{"formula": "As₂O₆Sr", "sg": "P3̄1m", "xc": "GW (G0W0@PBEsol)", "computed band gap [eV]": 5.83}
{"formula": "zinc blende SeZn", "case": "-1% (001) biaxial strain", "xc": "GW (G0W0@PBE)", "computed band gap [eV]": 2.40, "experiment": "unstrained SeZn (F-43m): band gap 2.7 eV (bulk)"}
{"formula": "rock-salt RbI", "sg": "Fm-3m", "xc": "LDA", "computed band gap [eV]": 3.74, "experiment": "band gap 6.1 eV (rocksalt)"}
{"formula": "VZr2N3", "sg": "I4/mmm", "case": "on the lattice of HfZr2N3", "xc": "r²SCAN", "computed band gap [eV]": 0.00}
{"formula": "2H-AlN", "case": "-0.5% (0001) biaxial strain", "xc": "HSE06@PBE", "computed band gap [eV]": 5.64, "experiment": "unstrained AlN (P63mc): band gap 5.9 eV"}
{"formula": "face-centered cubic Ag", "case": "at 5 gigapascals", "xc": "r²SCAN", "computed band gap [eV]": 0.00, "experiment": "Ag (Fm-3m) at ambient pressure: band gap 0 eV (a metal, no gap)"}
{"formula": "MoSiTi", "sg": "I4₁md", "xc": "r²SCAN", "computed band gap [eV]": 0.00}
{"formula": "CdTe₄Zn₃", "sg": "P4̄3m", "xc": "HSE06+D3(BJ)", "computed band gap [eV]": 2.01}
{"formula": "cubic Na₂S", "xc": "LDA", "computed band gap [eV]": 2.47}
{"formula": "defect chalcopyrite CdGa₂S₄", "xc": "GGA-PBEsol", "computed band gap [eV]": 2.18, "experiment": "band gap 3.44 eV"}
{"formula": "zinc blende InP", "xc": "GW (G0W0@PBE)", "computed band gap [eV]": 1.30, "experiment": "band gap 1.35 eV (cubic (-43m))"}
{"formula": "CdMgS₂", "sg": "P4̄m2", "xc": "GW (G0W0@PBE)", "computed band gap [eV]": 3.34}